DFT results

formula & symmetry & system & theory & remark & result & experimental value \\
\hline
(010) LiNd2O3H surface & Immm, orthorhombic & d_slab = 3.6 Å & PBEsol+SOC & - & largest spin moment on one atom 2.805 μB; largest orbital moment on one atom, in size 1.768 μB & - \\
Mn2NiO8 & - & ultrathin sheet & r2SCAN+rVV10 & - & largest spin moment on one atom 1.491 μB & - \\
K2VCl3F & Immm, orthorhombic & - & GGA-PBEsol & not the ground state & largest spin moment on one atom 2.282 μB & - \\
(010) MnZnF4 surface & P21/c, monoclinic & d_slab = 7.2 Å & r²SCAN & not the ground state & largest spin moment on one atom 4.622 μB & - \\
Ca7CuPt2O12 & C2, monoclinic & - & GGA-PBEsol & - & largest spin moment on one atom 0.545 μB & - \\
Heusler FeCo2Ge & Fm-3m & - & r2SCAN+SOC & - & largest spin moment on one atom 3.106 μB; largest orbital moment on one atom, in size 0.041 μB & - \\
Mg11SbZn6S18 & P1, triclinic & - & r2SCAN+D3(BJ) & - & largest spin moment on one atom 0.330 μB & - \\
Ni2PtF8 & - & (001) surface slab, thickness ≈ 8 Å, indices referred to the ordered cell, Br substituted for the outermost F & GGA-PBEsol & - & largest spin moment on one atom 1.658 μB & - \\
NiCl2 & P63mc & - & vdW-DF-cx+U & - & largest spin moment on one atom 1.658 μB & NiCl2 (CdCl2 type, R-3m): ordered moment = 2.11 μB (for Ni) \\
Cd11InHg4Zn8S24 & P3m1 & - & r²SCAN & doubtful: the moment doesn't fit the electron count, so bands are partly filled on this k-mesh & largest spin moment on one atom 0.094 μB & - \\
(110) CsUAuSe3 surface & Cmcm, orthorhombic & d_slab = 4.0 Å & r²SCAN & - & largest spin moment on one atom 2.259 μB & - \\
Sc2V2O7 & C2/m & - & PBEsol+U & - & largest spin moment on one atom 1.079 μB & - \\
Li2MnTeO6 & R3, rhombohedral & - & AK13 & - & largest spin moment on one atom 2.939 μB & - \\
ScAlO3 perovskite & Pnma, orthorhombic & Br_O (site 1 of 2), 1/24 substitution & optB88-vdW & doubtful: the cell, or its vacuum, may be too small for this result & largest spin moment on one atom 0.394 μB & - \\
RbCrSnSe4 & Pm, monoclinic & - & GGA-PBEsol & doubtful: the moment doesn't fit the electron count, so bands are partly filled on this k-mesh & largest spin moment on one atom 2.794 μB & - \\
Cu3Nb2O8 & P-1, triclinic & - & TM & not the ground state & largest spin moment on one atom 0.598 μB & ordered moment = 0.89 μB (triclinic, polar helicoidal magnetic phase, powder, for Cu, 1.6 K) \\
(001) YFeF6 surface & Fm-3m, cubic & d_slab = 12.3 Å & HSE & - & largest spin moment on one atom 4.289 μB & - \\
Ba2NiF6 & - & (0001) surface slab, thickness ≈ 9 Å, indices referred to the ordered cell, Sr substituted for the outermost Ba & GGA-PBEsol & - & largest spin moment on one atom 1.661 μB & - \\
RbSbF3Br & P-1, triclinic & Ge_Sb, 1/6 substitution & r²SCAN & doubtful: the result may have an error that comes from the set-up or the analysis & largest spin moment on one atom 0.176 μB & - \\
MnSbS2Cl & Pnma, orthorhombic & - & GGA-PBEsol & not the ground state & largest spin moment on one atom 4.309 μB & - \\
Mg5MnS6 & C2/m, monoclinic & - & PBEsol+U & - & largest spin moment on one atom 4.558 μB & - \\
La3CrAlS7 & P63 & - & r2SCAN+rVV10 & - & largest spin moment on one atom 3.542 μB & - \\
RaCuB2O5 & C2, monoclinic & - & r2SCAN+rVV10 & - & largest spin moment on one atom 0.679 μB & - \\
palmierite-type Sr3V2O8 & - & Mo_V, 1/4 substitution & r²SCAN & doubtful: two programs disagree under PBEsol & largest spin moment on one atom 0.678 μB & - \\
Ca2MnO4 & - & (010) surface slab, thickness ≈ 14 Å, indices referred to the ordered cell, Pb substituted for the outermost Ca & TASK & - & largest spin moment on one atom 3.224 μB & - \\
MnGeS4 & C2/m, monoclinic & ultrathin sheet, 2-layer stack & HSE & - & largest spin moment on one atom 3.375 μB & - \\
(101) tetragonal MoO2 surface & - & d_slab = 5.2 Å & HSE & - & largest spin moment on one atom 0.000 μB & - \\
LiFeSn2O6 & C2/c, monoclinic & - & r2SCAN+rVV10 & not the ground state & largest spin moment on one atom 4.031 μB & - \\
Cu2NiSiO5 & C2/m, monoclinic & - & r2SCAN+rVV10 & - & largest spin moment on one atom 1.699 μB & - \\
SrFeO2Cl & C2/m, monoclinic & - & HSE & not the ground state & largest spin moment on one atom 4.039 μB & - \\
TiMnO4 & I-4m2 & - & mBEEF & - & largest spin moment on one atom 2.806 μB & - \\
(100) UOSe surface & P4/nmm, tetragonal & d_slab = 3.8 Å & r²SCAN & - & largest spin moment on one atom 2.067 μB & - \\